[r²SCAN] ScTeCl, nanosheet, uniaxially strained by -1% along a shortest lattice vector: ionization potential (IP) = 7.27 eV
[PBEsol] Sr2TiRuO6 [I4/m, #87], ε_biax = +1.6% in the (001) plane (remark: doubtful: the run may have ended in a false, metastable or unconverged electronic or spin state): magnetic moment = 0.00 μ_B/atom
[LDA] NbSnS4 [P-6m2, #187]: mean atomic volume = 19.4 Å³ per atom
[GW (G0W0@PBEsol)] wurtzite gallium monophosphide: calculated energy band gap = 1.98 eV [experiment: GaP (wurtzite, P63mc): band gap 2.13 eV (nanostructure, 4 K)]
[SevenNet-0 (machine-learned potential)] Nb2CIn MAX phase: mean atomic volume = 16.2 Å³ per atom
[PBE+D3] BiSbTe2 [P3m1] (remark: doubtful: it includes the strain energy of another functional's geometry): formation enthalpy = -0.12 eV atom⁻¹
[revPBE] HfWN2 [P-6m2, #187], -2.4% [0001] uniaxial strain, lateral dimensions fixed: density of states within about 0.2 eV of the Fermi energy = 0.358 states/eV per atom
[r²SCAN] ordered In0.75Ga0.25P [Cmmm, #65]: wavenumber of the lowest-lying optical phonon at the Brillouin zone centre (negative if imaginary) = -48.93 1/cm
[PBE] SnCdTe2 [R-3m, #166]: calculated energy band gap = 0.00 eV
[PBEsol] AgAl3 [Cmmm, #65], +1.6% uniaxial deformation along [010]: longest Al–X distance (X = first-shell neighbor) = 2.877 Å
[PBE+D3(BJ)] SbB3N4 [Imm2, #44]: density of states within about 0.2 eV of the Fermi energy = 0.217 states/eV per atom
[PBE] In2AlN2As [P3m1, #156]: formation enthalpy = -0.07 eV atom⁻¹
[PBEsol] rock-salt ScN [Fm-3m], +3% biaxial strain in the (111) plane, other dimensions held (remark: without LO-TO splitting): ω_max(Γ) = 247 1/cm [experiment: ScN (Fm-3m): highest zone-centre phonon 340.7 cm⁻¹ (film, spectroscopic ellipsometry)]
[PBE] Cu2MnSiTe4 [I-42m], at 4 GPa: magnetic moment = 0.59 μ_B/atom
[PBE] CoFe3 [P4/mmm, #123]: density of states within about 0.2 eV of the Fermi energy = 0.645 states/eV per atom, average vF = 3.026 10⁵ m/s, spin polarization ratio near the Fermi energy = 8.23 %, largest atomic spin magnetic moment = 2.579 μB
[PBEsol] ordered Ga0.2Al0.8As [R3m, #160], +2.4% uniaxial deformation along [0001]: strain averaged over the two transverse directions = -0.470 %
[GW (G0W0@LDA)] GaAl2N3 [P3m1], +3% biaxial strain in the (0001) plane: calculated energy band gap = 3.84 eV [experiment: GaAl2N3 (alloy, P63mc): band gap 4.87 eV (film, optical transmittance and reflectance)]
[PBE] PrV4Ir4Al4 [I4/mmm]: length of lattice vector a = 8.690 Å, unit-cell parameter c = 5.526 Å
[PBEsol] NbMoN2Br2 [P-6m2]: mean atomic volume = 15.4 Å³ per atom
[PET-OMat-S (machine-learned potential)] Ag3Cu3Sn2 [Amm2, #38]: compression modulus = 85 GPa
[r²SCAN] Na2Cr2B2O7 [P2_1/m, #11]: largest atomic spin magnetic moment = 2.890 μB
[HSE06@PBE] InGa3Se3S [P3m1, #156], at a pressure of 4 GPa: calculated minimum vertical band gap = 1.536 eV
[r²SCAN] ordered Mg0.25Zn0.75O [Cm, #8]: direction-averaged hole mass mh (harmonic mean) = 0.810 m0
[PBEsol] rutile vanadium(IV) oxide [P4_2/mnm, #136] (remark: doubtful): density of states within about 0.2 eV of the Fermi energy = 0.808 states/eV per atom
[PBE] rock-salt columbium carbide [Fm-3m, #225]: elastic stiffness constant C44 = 167.6 GPa, νH = 0.225, polycrystalline P-wave velocity = 8.603 km s⁻¹, S-wave velocity of the polycrystalline material = 5.123 km s⁻¹, Debye temperature ΘD from the average sound velocity = 753.5 K [experiment: C44 150 GPa (rock salt, single crystal), Poisson's ratio 0.21 (fcc), Debye temperature 742 K (from elastic constants, per gram-atom basis, average or preferred value)]
[PBEsol] Cu2InGaO4 [P-3m1, #164]: elastic stiffness constant C33 = 414.2 GPa, elastic stiffness constant C44 = 22.61 GPa, νH = 0.364, polycrystalline P-wave velocity = 5.674 km s⁻¹, S-wave velocity of the polycrystalline material = 2.624 km s⁻¹, Debye temperature ΘD from the average sound velocity = 381.2 K
[PW91] Zr2V2WRe [C2/m, #12] (remark: doubtful: it includes the strain energy of another functional's geometry): formation enthalpy = -0.24 eV atom⁻¹
[r²SCAN] RuCuAl2 [Cmme, #67], +2.4% uniaxial deformation along [100]: length of lattice vector a = 5.191 Å, lattice parameter b = 8.085 Å, unit-cell parameter c = 5.094 Å, D_calc = 6.791 g/cm^3, ⟨dNN⟩ = 2.542 Å, minimum first-shell coordination distance d_min of Cu = 2.547 Å
[r²SCAN] TaIrTe4, sheet, +0.5% biaxial strain in its plane: calculated energy band gap = 0.00 eV
[PBEsol] MgZnO2 [R-3m], -2.4% uniaxial strain along [1-100] (remark: without LO-TO splitting): ω_max(Γ) = 544 1/cm
[PBE+D3(BJ)] ordered AlSe0.5S0.5, nanosheet (remark: doubtful): EA = 3.97 eV
[PBEsol] gallium monoarsenide (GaAs) (remark: doubtful: the gap is so narrow that the bands may be crossed or inverted): calculated energy band gap = 0.07 eV [experiment: band gap 1.42 eV (300 K, bulk)]